First-principles data

- 2H-molybdenum(IV) sulfide (P63/mmc), neutral S interstitial (S_i), +0.75% biaxial strain in the (0001) plane, 24-atom supercell: PBE+D3(BJ) computed max. energy gap near EF 0.355 eV, computed E_gap (HOMO-LUMO) 0.355 eV
- MgGa2GeN4 (Pmm2), under +2% of biaxial strain in the (001) plane (on the ordered crystal's own axes): DFT-PBEsol computed max. energy gap near EF 0.919 eV, computed E_gap (HOMO-LUMO) 0.919 eV
- CdMgTe2 (P3m1), neutral Te vacancy (next to 3 Cd and 1 Mg), 36-atom cell: hybrid DFT (HSE06) computed max. energy gap near EF 2.119 eV, computed E_gap (HOMO-LUMO) 2.119 eV
- rhombohedral Ga5InN6 (R3): optB88-vdW computed max. energy gap near EF 1.470 eV, computed E_gap (HOMO-LUMO) 1.470 eV
- rhombohedral MgGeN2 (magnesium germanium nitride) (R3m), neutral N vacancy (VN) (next to 3 Ge and 1 Mg), 28-atom simulation cell: DFT-PBE computed max. energy gap near EF 0.722 eV, computed E_gap (HOMO-LUMO) 0.000 eV; vs lab value: MgGeN2 (Pna21): band gap = 4.28 eV (film, optical transmittance)
- SnGe5N8 (Pm), neutral Ge vacancy (site 1 of 5), 28-atom cell: HSE03 (remark: doubtful) computed max. energy gap near EF 0.673 eV
- tetragonal InSc3N4 (I4/mmm), C-on-N substitution (CN) (next to 2 In and 4 Sc), x_C = 12.5%: DFT (r2SCAN) (remark: doubtful: the moment doesn't fit the electron count, so bands are partly filled on this k-mesh) computed max. energy gap near EF 0.414 eV, computed E_gap (HOMO-LUMO) 0.000 eV
- 15R-carborundum: PBE+D3(BJ) computed max. energy gap near EF 2.025 eV, computed E_gap (HOMO-LUMO) 2.025 eV; vs lab value: band gap = 3.02 eV (15R)